First-principles data

- monoclinic Se2Te [C2/m], biaxial ε_∥ = -3%, (100) plane: PBE0 calculated energy band gap 1.72 eV
- tetragonal ordered Mg0.75Hg0.25O [P4/mmm]: DFT-LDA density of states within about 0.2 eV of the Fermi energy 0.050 states/eV per atom
- monoclinic TeO2 (tellurium dioxide) [C2], at 3 GPa: PET-OMat-S (machine-learned potential) mean atomic volume 14.8 A^3/atom; vs measured: TeO2 (P41212) at ambient pressure: volume 14.70 Å³/atom (diffraction)
- monoclinic BCu2GaSe2Te2 [C2]: DFT (PBEsol) formation energy from the elements -0.13 eV/atom
- rhombohedral GePbPt2Zr2 [R3m]: r2SCAN meta-GGA static dielectric constant κ 21.2
- rhombohedral As2Ga7Sb5 [R3m]: PET-OMAD-S+D3(BJ) (machine-learned potential) (remark: without LO-TO splitting) highest Γ-point phonon frequency 258 cm⁻¹
- trigonal Sr3As2 (strontium arsenide) [P-3m1]: WC electron band mass 0.42 m_e
- InAlS2 [I212121]: PET-OMAD-S (machine-learned potential) formation energy from the elements -0.66 eV/atom
- Ga7P3As2Sb2 [R3m]: DFT (PBEsol) arithmetic mean of the Voigt and Reuss shear moduli 40.96 GPa, E_VRH 102.2 GPa, c11 128.1 GPa, c12 39.54 GPa, c13 32.80 GPa, c33 139.9 GPa
- rhombohedral ordered Al0.8Ga0.2P0.2As0.8 [R3m]: HSE06 hybrid DFT calculated energy band gap 2.03 eV
- GeNiTi half-Heusler: PBEsol+DMFT largest long-lived d-shell local moment in the paramagnetic state 0.015 μB, maximum short-time (τ = 0) d-shell moment 1.606 μB
- tetragonal AsCa2LiO [P4/mmm]: rMS-RPBEl electron band mass 0.25 m_e
- L1₂-ordered AgPd3, biaxial ε_∥ = -0.75%, (001) plane: r2SCAN meta-GGA mean atomic volume 15.4 A^3/atom
- hexagonal BaCu3Ni2 [P6/mmm]: PET-OMat-S (machine-learned potential) lowest Γ-point phonon frequency excluding acoustic modes (imaginary reported as negative) 83.39 cm⁻¹
- V4RhAu3 [I4/mmm], on the lattice of Ta4RhAu3: PBEsol+DMFT largest long-lived d-shell local moment in the paramagnetic state 1.397 μB, maximum short-time (τ = 0) d-shell moment 2.398 μB, quasiparticle mass renormalization 2.506
- monoclinic GeHf3O8 [P2/m]: DFT (PBEsol) mean atomic volume 11.6 A^3/atom